First-principles data

## InAl3N4 in Pm
HSE06 results
theoretical minimum direct band gap: 3.36 eV

## Ir2GaB in Amm2
r2SCAN results
net spin moment: 0.00 Bohr magnetons per atom

## Tb2Ni2Al in Immm, interstitial H
r2SCAN results
remark: 4f moments left out
binding energy for single-H insertion: 0.40 eV
relaxation volume of one H interstitial: 3.9 Å^3
change in total magnetic moment of the cell on adding one H atom: 0.00 Bohr magnetons

## GaP doped to 10^18.1 cm⁻³ with zinc, grown at 1000 °C in 10^−2 bar of hydrogen with the anion chemical potential a fraction 0 of the way from the anion-poor to the anion-rich limit, and subsequently annealed at 500 °C
VASP (PBEsol with hybrid band edges) results
remark: in holes, at the solubility limit
common logarithm of the doping limit per cubic centimetre: 18.91

## PdTlBi2 in P4/nmm
r2SCAN results
E_f: -0.03 eV per atom

## 4-µm-thick 3C-SiC drift layer with a doping concentration of 6 × 10¹⁶ cm⁻³
VASP (PBE) results
V_(BR): 107 V
peak breakdown field: 1.50 MV/cm
field at which the electron impact ionization coefficient reaches 10⁴ cm⁻¹: 1.08 MV/cm

## YAcF6 in P-6
r2SCAN results
calculated density: 5.61 g/cm^3
energy relative to competing phases: 78 meV atom⁻¹
cohesive energy per atom: 6.07 eV per atom

## ThCu2Si2 in I4/mmm
r2SCAN results
net spin moment: 0.00 Bohr magnetons per atom

## NbS2Cl2 in C2/m
HSE06+D3 results
theoretical minimum direct band gap: 2.40 eV
calculated density: 3.67 g/cm^3
energy relative to competing phases: -65 meV atom⁻¹
measured: density 3.45 g/cm³ (monoclinic, X-ray density)

## P incorporated in Si(001) at ε = +4% under As exposure with Δμ(As) = 0 eV
r2SCAN results
γ_surf: 0.573 J/m2
surface-clearing potential: -0.871 eV
averaged surface stress: 2.01 N/m
distance in Δμ to the closest phase boundary: 0.75 eV
energy of the segregated relative to the unsegregated state: -0.257 eV

## Tl3SbO3 in Pc
r2SCAN+rVV10 results
calculated density: 8.26 g/cm^3
cohesive energy per atom: 3.64 eV per atom

## ErTa3S6 in P6322
r2SCAN results
remark: 4f levels left out
theoretical VBM–CBM gap: 0.57 eV

## RaSeS in P4/mmm
r2SCAN+rVV10 results
E_f: -1.52 eV per atom

## hafnium disilicide in Fddd
r2SCAN results
atomic volume: 16.0 A^3/atom
measured: HfSi2 (Cmcm): volume 16.23 Å³/atom (diffraction)

## Pd8P in P4/nmm
r2SCAN results
atomic volume: 15.0 A^3/atom

## BaPt (010) surface in Cmcm
r2SCAN+rVV10 results
E_surf: 0.53 J/m2